ZrCuAl (Imma) | r²SCAN | ΔHf -0.46 eV/atom
MoZrSe3Te (Pm) | rev-vdW-DF2 | ΔHf -0.73 eV/atom
FeMn (R-3m) | r²SCAN (remark: not the ground state; doubtful) | ΔHf 0.63 eV/atom
NaCaIrH6 (P42/mmc) | HSE | ΔHf -0.63 eV/atom
Ag2CuSnTe4 (Aem2) | GGA-PBEsol | ΔHf -0.07 eV/atom
N-Nb2O5 (C2/m) | SCAN+rVV10 (remark: doubtful: it includes the strain energy of another functional's geometry) | ΔHf -2.99 eV/atom [experiment: Nb2O5 (phase not stated): formation enthalpy -1903.3 kJ/mol, or -2.8181 eV/atom]
Bi2AsTe (R-3m) | GGA-PBEsol | ΔHf -0.05 eV/atom
ZrMnRh2 (P4/mmm) | MS-B86bl | ΔHf -0.72 eV/atom
AsS (C2/c) | HSE06+D3(BJ) (remark: doubtful: it includes the strain energy of another functional's geometry) | ΔHf -0.18 eV/atom [experiment: formation enthalpy -33.6 kJ/mol, or -0.174 eV per atom (at 298 K, by fluorine bomb calorimetry)]
Pb3Hg2Se2Te3 (Immm) | OFR2 (remark: doubtful: it includes the strain energy of another functional's geometry) | ΔHf -0.30 eV/atom
CsAuF4 (P4/mmm) | RPA@r2SCAN | ΔHf -1.56 eV/atom
Nb3Co2Mo2 (R-3m) | PET-OMat-S (machine-learned potential) | ΔHf 0.17 eV/atom